Compound	Symmetry	experiment	Method	Single-crystal elastic constant C44 [GPa]	Poisson's ratio (Voigt–Reuss–Hill average)	vL (polycrystal) [km s⁻¹]	Polycrystalline transverse sound velocity [km s⁻¹]	Debye temperature from elastic constants [K]
AgSbTe₂	R-3m	AgSbTe2 (alloy, Fm-3m): longitudinal speed of sound 2.758 km/s (97% dense, ultrasonic pulse-echo), transverse speed of sound 1.629 km/s (97% dense, ultrasonic pulse-echo)	PET-OMAD-S (machine-learned potential)	30.71	0.323	3.326	1.702	189.3
ordered PbS₀.₂₅Se₀.₇₅	P4/mmm	-	DFT (PBEsol)	17.86	0.264	3.420	1.937	211.8
TaNiIr₂	I-4m2	-	MACE-MPA-0 (machine-learned potential)	175.0	0.302	5.218	2.776	380.1
LaNiGe	I4₁md	-	PET-OMat-S (machine-learned potential)	22.71	0.374	4.059	1.819	220.6
Zr₄AgSnC₂	P-6m2	-	MACE-MPA-0 (machine-learned potential)	45.72	0.309	5.407	2.843	363.0
Hg2SnGeP4	I-4	-	SevenNet-0 (machine-learned potential)	22.29	0.358	3.812	1.791	205.9
SrCa2SnO	P4/mmm	-	DFT-LDA	47.00	0.188	5.397	3.346	388.8
Ti₃N	R-3c	-	GFN1-xTB (tight binding)	68.74	0.339	7.565	3.737	522.1